Calculated properties

Calculations on TiSrO3 (space group P4mm) with SevenNet-l3i5 (machine-learned potential) yield a volume of 12 Å³ per atom. Measurements on TiSrO3 (Pm-3m) find a volume of 11.85 Å³/atom (diffraction).